Formula; Space group; Case; Method; Remark; Result; lab value
ErPt2Al3; P6/mmm; -; r2SCAN meta-GGA; -; formation energy -1.16 eV per atom; -
orthorhombic ErRh3Ge2; #74; -; r2SCAN meta-GGA; -; volume 16.5 Å3/atom; -
orthorhombic titanium oxynitrate; #43; -; HSE06 hybrid DFT; -; magnetic moment 0.00 μB per atom; -
majindeite (Mg2Mo3O8); -; -; the study of doping limits (r2SCAN, against HSE06's band edges); -; "p-type dopability limit above the valence band edge 0.56 eV; n-type doping limit below the conduction band minimum -0.32 eV"; -
pyrochlore yttrium hafnate; #227; (211) face; r2SCAN meta-GGA; -; E_surf 1.86 J m⁻²; -
Sc2AlTe; Cmcm; -; r2SCAN meta-GGA; -; bulk elastic modulus 68 GPa; -
CoCu49Ge6; Pmm2; -; r2SCAN meta-GGA; -; "crystallographic density D_x 9.08 g/cm3; cohesive energy of the solid 3.89 eV per atom; electronic density of states at the Fermi level N(E_F) 0.299 per eV per atom"; -
tetragonal Sc2VO4(PO4); #119; -; GW (G0W0 from r2SCAN); -; calculated band-gap energy 5.38 eV; ScV0.5P0.5O4 (alloy, I41/amd): band gap 3.46 eV (295 K, diffuse reflectance)
orthorhombic Nb5WTe4; #65; -; r2SCAN+rVV10; -; volume 22.2 Å3/atom; -
triclinic KV15F48; #2; -; r2SCAN+U; -; volume 12.8 Å3/atom; -
hexagonal ZrZn3; #194; -; r2SCAN meta-GGA; -; "shear elastic modulus 43 GPa; Young's modulus (Y) 114 GPa"; -
orthorhombic Sc3Zr6Ga2Ge6Te; #59; -; r2SCAN meta-GGA; -; formation energy -0.91 eV per atom; -
trigonal Hf2TaC2Te; #164; -; r2SCAN meta-GGA; -; volume 15.3 Å3/atom; -
Ba2BiRuO6; P63/mmc; -; r2SCAN meta-GGA; -; "crystallographic density D_x 7.03 g/cm3; ΔE vs. competing phases 26 meV/atom; cohesive energy of the solid 4.99 eV per atom"; -
monoclinic Cs3InTa2F14; #11; -; r2SCAN meta-GGA; -; volume 20.0 Å3/atom; -
orthorhombic Y2FeSbO7; #74; -; r2SCAN+U; -; bulk elastic modulus 188 GPa; -
Mg4SnAs4; Pnma; compare: mixture; BEEF-vdW against the same mixture relaxed again; -; ΔE vs. competing-phase mixture (BEEF-vdW) 55 meV/atom; -
V2W7N10; Pmm2; -; r2SCAN meta-GGA; the magnetic order is undecided; "max. atomic moment 0.85 μ_B; saturation magnetic polarisation J_s 0.08 T; spin polarization ratio at the Fermi energy (absolute value) 18 %"; -
hexagonal LaTa3W3MoS14; #174; without spin polarization; r2SCAN+rVV10; -; formation energy -1.22 eV per atom; -
orthorhombic Sc2Hf3ZrC4N2; #51; -; r2SCAN meta-GGA; -; "shear elastic modulus 182 GPa; Young's modulus (Y) 433 GPa"; -
orthorhombic Cu3TaSe2S2; #35; (010) face; r2SCAN meta-GGA; -; E_surf 0.61 J m⁻²; -
1T-titanium(IV) telluride; -; -; DFT-LDA; -; spin-fluctuation contribution μ_s to the electron-electron repulsion 0.26; -
orthorhombic trizinc dinitride; #62; -; r2SCAN meta-GGA; -; "crystallographic density D_x 6.82 g/cm3; ΔE vs. competing phases 238 meV/atom; cohesive energy of the solid 2.59 eV per atom; electronic density of states at the Fermi level N(E_F) 0.03 per eV per atom"; Zn3N2 (cubic D5_3 type, Ia-3): density 6.22 g/cm³
cubic Ir7Si17; #225; -; r2SCAN meta-GGA; -; volume 15.4 Å3/atom; -